Computed values

When hexagonal Na3Sb (space group P63/mmc) is calculated with WC, the orientationally averaged effective hole mass (harmonic average) is 0.195 m_e.
When the (11-20) face of Nb2CP MAX phase (8.2 Å slab) is calculated with DFT (PBEsol), the DOS near EF (about ±0.2 eV) is 0.621 states/eV per atom.
We ran DFT (PBE) on BiInSb2Te6 (space group Imm2, orthorhombic) and found that its DOS near EF (about ±0.4 eV) is 0.457 states/eV per atom.
When K2MoO4 (space group C2/m) is calculated with DFT (PBEsol), the calculated VBM–CBM gap is 4.31 eV.
We ran HSE06@PBE on a sheet of GaAlTe2 (space group P3m1) (2 layers) (remark: doubtful) and found that its ionization potential (IP) is 4.91 eV.
As measured, AgSbO3 (phase not stated) has a band gap of 2.58 eV. When silver antimonate (space group P4/mbm, tetragonal) is calculated with DFT-LDA, the calculated VBM–CBM gap is 0.00 eV.
When the (010) surface of Sr3P4 (space group Fdd2) (12.9 Å film) is calculated with optB88-vdW, the calculated VBM–CBM gap is 0.96 eV.
Experimentally, Pb3O4 (P42/mbc) has a formation enthalpy of -718 kJ/mol (298 K). When Pb3O4 (space group P42/mbc) is calculated with DFT (PBEsol), the formation energy from the elements is -1.06 eV per atom.
We ran DFT-LDA on the (110) face of L21 Ni2MnSn (4.3 Å slab) and found that its calculated VBM–CBM gap is 0.00 eV.
When neutral interstitial H in GeSi2N4 (space group P21/m, monoclinic) (28-atom simulation cell, with respect to the elemental phases) is calculated with DFT-LDA, the formation energy E_f is 2.56 eV.
When CsAuI3 (I4/mmm) is measured, the volume is 41.49 Å³/atom (297 K, diffraction). When tetragonal CsAuI3 perovskite (space group I4/mmm) is calculated with DFT (PBEsol), the mean atomic volume is 39.7 Å3/atom.
We ran PET-OMat-S (machine-learned potential) on MnZnPd2 (space group Pmmm, orthorhombic) and found that its mean atomic volume is 14.8 Å3/atom.